Computed values

Calculations on Rb₂CdF₂Cl₂ (space group I4/mmm) (pressure: 1.5 GPa) with DFT-r2SCAN yield a volume of 22.7 Å³/atom. With DFT-r2SCAN, we obtain for Co₈N (space group Fm3̄m) a volume of 10.3 Å³/atom. With rVV10, we obtain for Sb₄Se₄BrCl₃ (space group P3m1) (under uniaxial strain of -1.2% in the [11̄00] direction) a volume of 29.0 Å³/atom. Experimentally, VS (P63/mmc) has a volume of 14.21 Å³/atom (diffraction). Calculations on NiAs-type VS (space group P6₃/mmc) with DFT-PBEsol yield a volume of 12.8 Å³/atom. With revM06, we obtain for TlGa₂AlAs₄ (space group I4̄2m) a volume of 24.2 Å³/atom. With DFT-PBEsol, we obtain for TiGaSi (space group Cmcm) a volume of 14.7 Å³/atom. With PET-OMAD-S (machine-learned potential), we obtain for SrMg2Ag4 (space group I4/mmm) a volume of 20.6 Å³/atom. With DFT-PBEsol, we obtain for K3Na3O2S (space group Cm) a volume of 24.1 Å³/atom. With HSE12, we obtain for CdGaAlSSe₃ (space group P1) (under biaxial strain of +2% in the (001) plane) a volume of 25.8 Å³/atom. Calculations on Hg₃MgSeTe₃ (space group Pmm2) with DFT-PBEsol yield a volume of 32.7 Å³/atom. Calculations on MoTa₄NbC₆ (space group P3m1) with optB86b-vdW yield a volume of 11.0 Å³/atom. Calculations on BaAg₂SnS₂Se₂ (space group C2) with DFT-HSE06 yield a volume of 27.3 Å³/atom. With DFT-PBEsol, we obtain for Ca₃La₂ (space group R3̄m) (pressure: 6 GPa) a volume of 30.9 Å³/atom. In experiments on CdSe (P63mc), the volume is 28.05 Å³/atom (diffraction). With rVV10, we obtain for zinc-blende CdSe a volume of 30.0 Å³/atom. With DFT-PBEsol, we obtain for TaMoInC (space group P-6m2) a volume of 14.9 Å³/atom. Calculations on FeSi-type RuSi (space group P213) (+1.5% uniaxial strain along [001]) with rVV10 yield a volume of 13.6 Å³/atom. With GFN1-xTB (tight binding), we obtain for Ti₄ZrC₄ (space group I4/m) a volume of 11.2 Å³/atom. Calculations on ZrTi₃Si₄ (space group Cm) with DFT-r2SCAN yield a volume of 15.6 Å³/atom. With LAK, we obtain for HgCd3Te4 (space group I-42m) a volume of 37.6 Å³/atom. Calculations on Ti₂CuAl₃ (space group Pm) with r2SCAN+D3(BJ)-ATM yield a volume of 15.1 Å³/atom. With DFT (LDA), we obtain for Mg₂ZrO₄ (space group Imma) a volume of 11.5 Å³/atom. With DFT-HSE06, we obtain for W₄MoN₅ (space group P6̄m2) a volume of 10.0 Å³/atom. Calculations on Ga₄AlAs₂Bi₃ (space group Imm2) with DFT-PBEsol yield a volume of 27.8 Å³/atom. With DFT (LDA), we obtain for YCd₂NbO₆ (space group R3) a volume of 12.7 Å³/atom.